Compound; Space group; Method; Remark; Result; experimental value
Ga₈S₉; No. 164; r2SCAN; without LO-TO splitting; highest Γ-point phonon frequency 452 cm⁻¹; -
KTiPSe₅; No. 12; r²SCAN+rVV10; -; mean atomic volume 27.5 Å³ per atom; -
BiPtI; No. 166; r²SCAN+rVV10; -; calculated band gap E_g 0.00 eV; -
MnPtGe; P-62m; r2SCAN; the magnetic order is undecided; "max. atomic moment 3.97 μ_B; magnetization 0.00 T; abs(P(E_F)) 0.0 %; energy by which FM order is favored over the best competing order -2 meV per magnetic atom"; MnPtGe (P-62c): saturation moment per atom 1.1 μB (powder, 1.8 K, SQUID magnetometry)